Simulation summary

DFT-PBE gives L10-ordered MnGa (biaxially strained by +0.5% in the (001) plane) a density of states within about 0.2 eV of the Fermi energy of 0.479 states/eV per atom, a ⟨v$_{F}$⟩ of 5.114 10⁵ m/s, a spin polarization around the Fermi energy of -28.42 %, a maximum local spin moment of 2.530 μ_B, a strain energy of 0.400 meV per atom and a half-trace of the in-plane stress tensor (compression negative) of 1.134 GPa.
revPBE predicts that tetragonal PtPdSi (platinum palladium silicide) in #119 (at the lattice parameters of PtNiSi) has a density of states within about 0.2 eV of the Fermi energy of 0.389 states/eV per atom and a ⟨v$_{F}$⟩ of 7.038 10⁵ m/s.
PBE+D3(BJ) gives monoclinic Au$_{7}$Cu$_{3}$ intermetallic in #5 (biaxially strained by +3% in the (100) plane) (remark: doubtful: the k-mesh, or the interpolation on it, may be too coarse) a density of states within about 0.2 eV of the Fermi energy of 0.348 states/eV per atom.
optB86b-vdW gives NbTaC2 in P4/mmm (on the lattice of VTaC2) a density of states within about 0.2 eV of the Fermi energy of 0.308 states/eV per atom and a ⟨v$_{F}$⟩ of 9.110 10⁵ m/s.
DFT-r2SCAN predicts that trigonal FeCoCu intermetallic in #156 has a density of states within about 0.2 eV of the Fermi energy of 0.998 states/eV per atom, a ⟨v$_{F}$⟩ of 2.714 10⁵ m/s, a spin polarization around the Fermi energy of -72.96 % and a maximum local spin moment of 2.695 μ_B.
DFT-PBE predicts that NiAl in R-3m has a density of states within about 0.2 eV of the Fermi energy of 0.393 states/eV per atom and a ⟨v$_{F}$⟩ of 6.386 10⁵ m/s.
WC gives orthorhombic Ti$_{3}$HfCN$_{3}$ in #38 a density of states within about 0.2 eV of the Fermi energy of 0.375 states/eV per atom.
rSCAN gives ZnGePAs in P3m1 a density of states within about 0.2 eV of the Fermi energy of 0.061 states/eV per atom.
r²SCAN+rVV10 gives face-centered cubic Ir a density of states within about 0.2 eV of the Fermi energy of 0.874 states/eV per atom, a ⟨v$_{F}$⟩ of 8.233 10⁵ m/s, a Voigt–Reuss–Hill shear modulus of 243.0 GPa, an E$_{Hill}$ of 603.2 GPa, an elastic modulus C$_{11}$ of 645.2 GPa and an elastic modulus C$_{12}$ of 259.9 GPa. Measurements on Ir (Fm-3m) find a shear modulus of 208.88 GPa (A1 (fcc)), a Young's modulus of 517 GPa (polycrystal, annealed), a C11 of 580 GPa (single crystal, 300 K) and a C12 of 242 GPa (fcc, 298 K).
RPBE predicts that hexagonal ZrMoN$_{2}$ (zirconium molybdenum nitride) in #187 (sheared by +1.5% between the [1$\bar{1}$00] and [11$\bar{2}$0] axes) has a density of states within about 0.2 eV of the Fermi energy of 0.527 states/eV per atom.
DFT (LDA) predicts that orthorhombic ordered Zr$_{0.75}$Ti$_{0.25}$N in #47 (biaxially strained by +1.6% in the (010) plane) has a density of states within about 0.2 eV of the Fermi energy of 0.379 states/eV per atom.
DFT (LDA) predicts that tetragonal BaAl$_{4}$Si$_{3}$ (barium aluminum silicide) in #123 has a density of states within about 0.2 eV of the Fermi energy of 0.395 states/eV per atom.
vdW-DF2 predicts that orthorhombic RuIrO$_{4}$ (ruthenium iridium oxide) in #65 (biaxially strained by -0.75% in the (100) plane) has a density of states within about 0.2 eV of the Fermi energy of 0.516 states/eV per atom, a strain energy of 2.264 meV per atom and a half-trace of the in-plane stress tensor (compression negative) of -4.359 GPa.
DFT-r2SCAN predicts that monoclinic Nb$_{4}$CrN$_{5}$ (niobium chromium nitride) in #12 has a density of states within about 0.2 eV of the Fermi energy of 0.425 states/eV per atom, a spin polarization around the Fermi energy of 4.65 % and a maximum local spin moment of 2.329 μ_B.
DFT-r2SCAN predicts that monoclinic RuNi$_{3}$Si$_{4}$ (ruthenium nickel silicide) in #6 has a density of states within about 0.2 eV of the Fermi energy of 0.203 states/eV per atom.
rev-vdW-DF2 predicts that tetragonal SiSeH$_{2}$ in #123 has a density of states within about 0.2 eV of the Fermi energy of 0.341 states/eV per atom and a ⟨v$_{F}$⟩ of 6.781 10⁵ m/s.
DFT-r2SCAN gives hexagonal close-packed Rh a density of states within about 0.2 eV of the Fermi energy of 1.606 states/eV per atom.
DFT-PBE predicts that tetragonal Mg$_{6}$CdSn intermetallic in #123 has a density of states within about 0.2 eV of the Fermi energy of 0.428 states/eV per atom.
DFT-PBE gives tetragonal ordered Ta$_{0.5}$Nb$_{0.5}$Ru$_{3}$ in #123 (biaxially strained by +1.5% in the (100) plane) a density of states within about 0.2 eV of the Fermi energy of 1.168 states/eV per atom.
PBEsol+U gives orthorhombic Sr$_{2}$CuO$_{3}$ (strontium copper oxide) in #71 (uniaxially strained by +1.5% along [010]) a density of states within about 0.2 eV of the Fermi energy of 0.119 states/eV per atom.
DFT-r2SCAN gives trigonal Pt$_{2}$Ni$_{3}$Ge$_{2}$Si$_{3}$ in #156 (under 12 GPa pressure) a density of states within about 0.2 eV of the Fermi energy of 0.392 states/eV per atom.
DFT-r2SCAN gives hexagonal Pt$_{6}$Ge$_{2}$Si in #189 (uniaxially strained by -1% along [1$\bar{1}$00]) a density of states within about 0.2 eV of the Fermi energy of 0.192 states/eV per atom.
DFT-PBE gives orthorhombic CoNi$_{3}$O$_{4}$ (cobalt nickel oxide) in #65 (remark: doubtful) a density of states within about 0.2 eV of the Fermi energy of 0.694 states/eV per atom.
DFT-PBE gives hexagonal Cd$_{3}$B$_{2}$Sn$_{3}$C$_{2}$ in #187 (biaxially strained by -0.8% in the (0001) plane) (remark: doubtful) a density of states within about 0.2 eV of the Fermi energy of 0.274 states/eV per atom.
WC predicts that a 2D sheet of CaSnSe$_{2}$Te (at the lattice parameters of PbSnSe$_{2}$Te) has a density of states within about 0.2 eV of the Fermi energy of 0.821 states/eV per atom.
DFT-PBE predicts that cubic Zr$_{3}$Ag intermetallic in #221 has a density of states within about 0.2 eV of the Fermi energy of 1.302 states/eV per atom and a ⟨v$_{F}$⟩ of 2.857 10⁵ m/s.
DFT-PBE gives TiMoC2 in R-3m a density of states within about 0.2 eV of the Fermi energy of 0.325 states/eV per atom and a ⟨v$_{F}$⟩ of 5.396 10⁵ m/s.
DFT-r2SCAN gives monoclinic Ta$_{3}$NiSi$_{4}$ (tantalum nickel silicide) in #6 a density of states within about 0.2 eV of the Fermi energy of 0.411 states/eV per atom.
SCAN gives tetragonal Sr$_{2}$ZrRuO$_{6}$ (strontium zirconium ruthenium oxide) in #87 a density of states within about 0.2 eV of the Fermi energy of 0.257 states/eV per atom, a spin polarization around the Fermi energy of -100 % and a maximum local spin moment of 1.437 μ_B.
DFT-PBE predicts that trigonal InAlPSb in #156 has a density of states within about 0.2 eV of the Fermi energy of 0.077 states/eV per atom.
DFT-PBEsol predicts that LaFe2Ge2 in I4/mmm has a density of states within about 0.2 eV of the Fermi energy of 0.837 states/eV per atom.
DFT-r2SCAN gives cubic Laves phase ScIr$_{2}$ a density of states within about 0.2 eV of the Fermi energy of 0.608 states/eV per atom.